Measurements on C52H46O4 (P-1) at ambient pressure find a volume of 9.51 Å³/atom (100 K, diffraction). r2SCAN+D3(BJ) gives triclinic C₅₂H₄₆O₄ [P1̄, No. 2] (at 1 GPa) a volume of 8.5 Å³/atom.
DFT (PBEsol) predicts that rhombohedral In1 N7 Sc4 Y2 [R3̄m, No. 166] (at 4.5 GPa) has a volume of 12.0 Å³/atom.
DFT (PBEsol) gives SrIr2Si2 [I4/mmm] (+1.5% uniaxial strain along [100]) a volume of 17.6 Å³/atom.
r2SCAN meta-GGA predicts that tetragonal Cu3 Ni4 [I4/mmm, No. 139] (-1.5% biaxial strain in the (001) plane) has a volume of 10.8 Å³/atom.
DFT (PBEsol) gives CaAlCl6 [Fm-3m] a volume of 30.9 Å³/atom.
DFT (PBEsol) gives tetragonal Ba1 F1 In1 Te2 [P4/mmm, No. 123] a volume of 29.3 Å³/atom.
SCAN gives rhombohedral N3 Ta1 V2 [R32, No. 155] a volume of 9.3 Å³/atom.
BEEF-vdW predicts that CSe2 [Pbcn] has a volume of 38.1 Å³/atom.
HSEsol gives cubic Au1 Mg1 Sb1 [F4̄3m, No. 216] (-2% biaxial strain in the (001) plane) a volume of 21.7 Å³/atom.
r2SCAN meta-GGA predicts that monoclinic Nb2 Pd7 [C2/m, No. 12] has a volume of 15.7 Å³/atom.
In experiments on ZrGeO4 (I41/a), the volume is 10.41 Å³/atom (diffraction). DFT-LDA gives ZrGeO4 [Cmmm] a volume of 10.8 Å³/atom.
DFT (PBEsol) predicts that Mn4CoGa [C2/m] (remark: doubtful) has a volume of 11.2 Å³/atom.
SevenNet-l3i5 (machine-learned potential) gives Ga2NSb [P3m1] a volume of 18.5 Å³/atom.
r2SCAN+D3(BJ) predicts that orthorhombic C2 N2 [Pbca, No. 61] (at 1 GPa) has a volume of 14.6 Å³/atom.
SOGGA predicts that triclinic As1 Ge1 P1 Sn1 Zn1 [P1, No. 1] has a volume of 21.1 Å³/atom.
DFT (PBEsol) predicts that monoclinic Mg1 Se2 V1 [C2/m, No. 12] has a volume of 18.8 Å³/atom.
PET-MAD-S 1.6 (machine-learned potential) gives orthorhombic O1 S2 Sc6 Se6 [Imm2, No. 44] a volume of 30.8 Å³/atom.
r2SCAN meta-GGA gives tetragonal Se1 Si1 Ti1 [P4/nmm, No. 129] (remark: doubtful: it relaxed to a cell whose proportions differ from the given one's by over 8%) a volume of 17.4 Å³/atom.
In the lab, I1 Rb1 (Fm-3m) shows a volume of 49.21 Å³/atom (diffraction). DFT-LDA gives rhombohedral I1 Rb1 [R3m, No. 160] a volume of 44.7 Å³/atom.
PET-OMAD-S (machine-learned potential) gives orthorhombic Al3 As1 N2 [Cmc2₁, No. 36] (+2.25% biaxial strain in the (001) plane) a volume of 13.9 Å³/atom.
When unstrained Bi2O3 (P-421c) is measured, the volume is 16.88 Å³/atom (diffraction). MACE-MPA-0+D3(BJ) (machine-learned potential) gives Bi2O3 [P-421c] (+0.5% uniaxial strain along [110]) a volume of 17.4 Å³/atom.
DFT (PBEsol) gives TlSe-type InGaTe2 [I4/mcm] (+2% uniaxial strain along [100]) a volume of 28.8 Å³/atom.
r2SCAN meta-GGA gives Pb4SnS3Se2 [I4/mmm] (+1% uniaxial strain along [110]) a volume of 27.7 Å³/atom.
HISS predicts that orthorhombic N3 O1 Sc2 Ta1 [Immm, No. 71] has a volume of 12.4 Å³/atom.